DFT results

| compound | space group | system | method | remark | result | experimental value |
|---|---|---|---|---|---|---|
| tetragonal YSc4GaN6 | #99 | uniaxial strain ε = -1% along [001] | DFT-PBEsol | - | unit cell dimension a 3.198 Å; length of lattice vector c 13.54 Å; density ρ 5.067 g/cm^3; average nearest-neighbor distance 2.156 Å; minimum first-shell coordination distance d_min of N 2.033 Å; longest N bond length in the first coordination shell 2.469 Å | - |
| Mo2SSe3 | - | free-standing 2D crystal | DFT-r2SCAN | - | unit cell dimension a 3.284 Å; unit cell dimension b 5.686 Å; average nearest-neighbor distance 2.468 Å; thickness between the outermost atoms 3.364 Å; minimum first-shell coordination distance d_min of Se 2.525 Å; longest Se bond length in the first coordination shell 2.541 Å | - |
| L12 MnPt3 | Pm-3m | no spin | DFT-PBEsol | - | unit cell dimension a 3.823 Å; density ρ 19.02 g/cm^3; average nearest-neighbor distance 2.703 Å | MnPt3 (Pm-3m): a = 3.89 Å |
| monoclinic InGaSb2 | #8 | R3m ordered phase | DFT-PBEsol | - | unit cell dimension a 23.24 Å; unit cell dimension b 4.472 Å; length of lattice vector c 7.753 Å; density ρ 5.625 g/cm^3; average nearest-neighbor distance 2.693 Å | - |
| orthorhombic Ba2TiSnO6 | #25 | uniaxial strain ε = +0.8% along [001] | DFT-r2SCAN | - | unit cell dimension a 4.061 Å; unit cell dimension b 8.081 Å; length of lattice vector c 4.154 Å; density ρ 6.543 g/cm^3; average nearest-neighbor distance 2.140 Å; minimum first-shell coordination distance d_min of Ti 1.834 Å | - |
| tetragonal Hg2MnAs2O9 | #108 | - | PBE+U | - | unit cell dimension a 9.145 Å; length of lattice vector c 10.94 Å | - |
| tetragonal W3MoO12 | #75 | (001) plane strained biaxially by -1% | DFT-PBEsol | - | unit cell dimension a 5.188 Å; length of lattice vector c 7.907 Å; density ρ 6.551 g/cm^3; average nearest-neighbor distance 1.824 Å; minimum first-shell coordination distance d_min of Mo 1.732 Å; longest Mo bond length in the first coordination shell 1.890 Å | - |
| corundum-type In2O3 | #167 | (0001) plane strained biaxially by +2% | DFT-PBEsol | - | unit cell dimension a 5.617 Å; length of lattice vector c 14.21 Å; density ρ 7.122 g/cm^3; average nearest-neighbor distance 2.149 Å; minimum first-shell coordination distance d_min of In 2.149 Å; longest In bond length in the first coordination shell 2.272 Å | unstrained In2O3 (corundum type, R-3c): a = 5.49, c = 14.52 Å, density = 7.31 g/cm³ (calculated from cell) |
| HfTa2C3 | P-3m1 | -1% uniaxial strain along [1-100] | DFT-PBEsol | - | unit cell dimension a 3.155 Å; length of lattice vector c 7.799 Å; density ρ 14.15 g/cm^3; average nearest-neighbor distance 2.227 Å; minimum first-shell coordination distance d_min of Hf 2.271 Å; longest Hf bond length in the first coordination shell 2.280 Å | - |
| tetragonal Pb2Sn2Se3S | #139 | external pressure of 2 GPa | DFT-r2SCAN | - | unit cell dimension a 5.982 Å; length of lattice vector c 11.98 Å; density ρ 7.132 g/cm^3; average nearest-neighbor distance 2.964 Å; minimum first-shell coordination distance d_min of S 2.918 Å; longest S bond length in the first coordination shell 2.991 Å | - |
| tetragonal Ba2HfZrO6 | #123 | external pressure of 6 GPa | DFT-PBEsol | - | unit cell dimension a 4.118 Å; length of lattice vector c 8.238 Å; density ρ 7.610 g/cm^3; average nearest-neighbor distance 2.225 Å; minimum first-shell coordination distance d_min of Hf 2.046 Å; longest Hf bond length in the first coordination shell 2.059 Å | - |
| orthorhombic Fe2Co3Au3 | #47 | - | DFT-PBE | - | unit cell dimension a 3.803 Å; unit cell dimension b 3.831 Å; length of lattice vector c 7.620 Å; density ρ 13.15 g/cm^3; average nearest-neighbor distance 2.623 Å | - |
| 24R-ZnS | - | - | DFT-PBEsol | - | unit cell dimension a 3.788 Å; length of lattice vector c 74.32 Å; density ρ 4.205 g/cm^3; average nearest-neighbor distance 2.320 Å; minimum first-shell coordination distance d_min of S 2.319 Å; longest S bond length in the first coordination shell 2.325 Å | a = 3.82, c = 65.52 Å (21R, hexagonal axes); ZnS (α (hexagonal), P63mc): density = 4.09 g/cm³ (theoretical density) |
| ScInAl2O6 | R3 | -1% biaxial strain in the (0001) plane | DFT-PBEsol | - | unit cell dimension a 5.059 Å; length of lattice vector c 13.36 Å; density ρ 5.212 g/cm^3; average nearest-neighbor distance 1.914 Å; minimum first-shell coordination distance d_min of O 1.872 Å; longest O bond length in the first coordination shell 2.275 Å | - |
| m-ZrO2 | - | (001) plane strained biaxially by +2% | DFT-PBEsol | - | unit cell dimension a 5.231 Å; unit cell dimension b 5.317 Å; length of lattice vector c 5.215 Å; density ρ 5.738 g/cm^3; average nearest-neighbor distance 2.111 Å; minimum first-shell coordination distance d_min of O 2.082 Å | ZrO2 (P21/c): a = 5.147, b = 5.204, c = 5.313 Å (X-ray powder diffraction, on the paper's own axes); unstrained ZrO2 (monoclinic, P21/c): density = 5.73 g/cm³ (free from Hf) |
| rhombohedral Ge9Si5 | #160 | (0001) plane strained biaxially by +0.8% | DFT-PBEsol | - | unit cell dimension a 3.976 Å; length of lattice vector c 67.34 Å; density ρ 4.291 g/cm^3; average nearest-neighbor distance 2.408 Å; minimum first-shell coordination distance d_min of Si 2.343 Å; longest Si bond length in the first coordination shell 2.423 Å | - |
| full-Heusler FeCo2Ge | - | - | DFT-PBEsol | doubtful | unit cell dimension a 5.648 Å; average nearest-neighbor distance 2.446 Å | a = 5.751 Å (polycrystal, XRD) |
| AuAg2In | Fm-3m | - | DFT-PBE | - | unit cell dimension a 6.727 Å; density ρ 11.51 g/cm^3; average nearest-neighbor distance 2.913 Å; minimum first-shell coordination distance d_min of Ag 2.913 Å; longest Ag bond length in the first coordination shell 2.913 Å | - |
| monoclinic CoNiGeSi | #4 | - | DFT-PBE | - | unit cell dimension a 4.576 Å; unit cell dimension b 4.555 Å; length of lattice vector c 4.585 Å; density ρ 7.588 g/cm^3; average nearest-neighbor distance 2.369 Å; interaxial angle β in the conventional cell 90.54 deg | - |
| Fe7Pd | Cmmm | +1% uniaxial strain along [100] | DFT-PBE | - | unit cell dimension a 2.935 Å; unit cell dimension b 4.148 Å; length of lattice vector c 16.17 Å; density ρ 8.391 g/cm^3; average nearest-neighbor distance 2.462 Å; minimum first-shell coordination distance d_min of Pd 2.541 Å | - |
| orthorhombic PdSbI | #29 | (001) plane strained biaxially by -4.5% | PBE+D3(BJ) | - | unit cell dimension a 6.340 Å; unit cell dimension b 6.529 Å; length of lattice vector c 7.134 Å; density ρ 7.987 g/cm^3; average nearest-neighbor distance 2.657 Å; minimum first-shell coordination distance d_min of I 2.723 Å | - |
| tetragonal Fe | #139 | - | DFT-PBE | - | unit cell dimension a 2.428 Å; length of lattice vector c 3.702 Å; density ρ 8.501 g/cm^3; average nearest-neighbor distance 2.428 Å | Fe (Im-3m): density = 7.86 g/cm³ (pure) |
| Mn2PbSb3O8 | Ama2 | - | PBE+U | - | unit cell dimension a 6.062 Å; unit cell dimension b 12.30 Å; length of lattice vector c 12.74 Å | - |
| trigonal MoReS2Se2 | #156 | - | PBE+D3(BJ) | - | unit cell dimension a 3.180 Å; length of lattice vector c 12.37 Å; density ρ 7.728 g/cm^3; average nearest-neighbor distance 2.437 Å; minimum first-shell coordination distance d_min of Mo 2.399 Å; longest Mo bond length in the first coordination shell 2.520 Å | - |
| monoclinic Ni4Ag3In3 | #10 | (100) plane strained biaxially by +2.25% | DFT-PBE | - | unit cell dimension a 5.226 Å; unit cell dimension b 4.496 Å; length of lattice vector c 7.607 Å; density ρ 8.388 g/cm^3; average nearest-neighbor distance 2.604 Å; minimum first-shell coordination distance d_min of Ni 2.560 Å | - |
| monoclinic Ba2LaAg5S6 | #12 | (001) plane strained biaxially by -2.4% | DFT-PBEsol | - | unit cell dimension a 13.45 Å; unit cell dimension b 4.123 Å; length of lattice vector c 11.25 Å; density ρ 6.112 g/cm^3; average nearest-neighbor distance 2.595 Å; minimum first-shell coordination distance d_min of Ag 2.362 Å | Ba2LaAg5S6 (C2/m): a = 13.909, b = 4.229, c = 11.213 Å (single crystal, 115 K, single-crystal X-ray diffraction, on the paper's own axes) |
| hexagonal NbMoS4 | #187 | uniaxial strain ε = +0.75% along [11-20] | PBE+D3(BJ) | - | unit cell dimension a 3.224 Å; length of lattice vector c 11.94 Å; density ρ 4.874 g/cm^3; average nearest-neighbor distance 2.430 Å; minimum first-shell coordination distance d_min of Nb 2.447 Å; longest Nb bond length in the first coordination shell 2.452 Å | - |
| CdSb | Pbca | - | DFT (LDA) | - | unit cell dimension a 6.389 Å; unit cell dimension b 8.155 Å; length of lattice vector c 8.471 Å; density ρ 7.048 g/cm^3; average nearest-neighbor distance 2.774 Å | a = 6.471, b = 8.253, c = 8.526 Å (diffraction, on the paper's own axes), density = 6.92 g/cm³ (300 K) |
| monoclinic Ni2InSb | #4 | external pressure of 4 GPa | DFT-PBE | - | unit cell dimension a 4.944 Å; unit cell dimension b 5.114 Å; length of lattice vector c 5.147 Å; density ρ 9.075 g/cm^3; average nearest-neighbor distance 2.587 Å; minimum first-shell coordination distance d_min of In 2.604 Å | - |
| monoclinic PtIr3GeSi3 | #6 | uniaxial strain ε = +0.8% along [010] | DFT-PBEsol | - | unit cell dimension a 5.483 Å; unit cell dimension b 3.481 Å; length of lattice vector c 6.149 Å; density ρ 13.14 g/cm^3; average nearest-neighbor distance 2.417 Å; minimum first-shell coordination distance d_min of Si 2.392 Å | - |
| tetragonal Pb2ZrTiO6 | #99 | - | DFT-PBE | - | unit cell dimension a 5.672 Å; length of lattice vector c 4.433 Å; density ρ 7.561 g/cm^3; average nearest-neighbor distance 2.047 Å; minimum first-shell coordination distance d_min of Pb 2.534 Å; longest Pb bond length in the first coordination shell 2.534 Å | - |
| hexagonal NaSnP | #186 | - | DFT-PBEsol | - | unit cell dimension a 3.865 Å; length of lattice vector c 11.64 Å; density ρ 3.809 g/cm^3; average nearest-neighbor distance 2.711 Å | a = 3.882, c = 11.68 Å (298 K, powder XRD) |